Crystal  Symmetry  Case  Functional  Remark  V/N [Å3/atom]  experiment
V8Cr  I4/mmm  -  HSE06  -  13  -
Mg2Hg3Zn2S7  R3m  -  r2SCAN  -  23  -
SnPtS₄  P3m1, no. 156  -1% (0001) biaxial strain  rev-vdW-DF2  -  21  -
LaAlSe₂  Cm, no. 8  at 3 gigapascals  SCAN+rVV10  -  24  -
MgLa₂SiO₆  R3̄, no. 148  -  PBEsol  -  11  -
Ga₂SbBi  P4̄m2, no. 115  -  PBEsol  -  30  -
CoNi3Si4  Pmc21  -  SevenNet-l3i5 (machine-learned potential)  -  12  -
rock salt indium monotelluride  -  at 1.5 gigapascals  SG4  -  28  InTe (Fm-3m) at ambient pressure: volume 29.22 Å³/atom (diffraction)
NiCuAl  Imma, no. 74  at 3 gigapascals  MACE-MPA-0 (machine-learned potential)  -  12  -
AgCu8  P-31m  -0.5% uniaxial strain along [1-100]  EAM (force field)  -  13  -
MnNi₆Ga  P4/mmm, no. 123  uniaxial [001] strain of -0.8%  PBEsol  -  11  -
TiGaBr₆  R3̄, no. 148  -  r2SCAN  -  27  -
Ru2FeAl  Fm-3m  -1.6% biaxial strain in the (110) plane  LDA  not the ground state  12  -
Cr2Pt2AgAu3  Fmmm  -  MACE-MPA-0 (machine-learned potential)  -  17  -
VIr₄Fe₃  I4/mmm, no. 139  -  PET-OMat-S (machine-learned potential)  not the ground state; doubtful: it relaxed to a cell whose proportions differ from the given one's by over 8%  13  -
K₂HfHF₅  Amm2, no. 38  at 16 gigapascals  r2SCAN  -  11  -
ordered HfSe₁.₂₅S₀.₇₅  Pm, no. 6  Pm configuration, 46% heteroatomic pairs  PET-OMAD-S+D3(BJ) (machine-learned potential)  -  22  -
Au6Si2O7  P2/c  -  PBEsol  -  14  -
AuSe₂Br₆  P1̄, no. 2  at 3 gigapascals  r2SCAN+D3(BJ)  -  27  -
FePt₆Pd  P4/mmm, no. 123  -  EAM (force field)  -  14  -
CsCdAlP₂  C2/m, no. 12  -  PET-MAD-S 1.6 (machine-learned potential)  -  28  -
Ag₉NTe₃  Pm3̄m, no. 221  -  PBEsol  -  20  -
Ca₂TaO₄  I4/mmm, no. 139  -  PBEsol  -  13  -
NbHgI₄  C2/m, no. 12  -  r2SCAN+D3(BJ)  -  38  -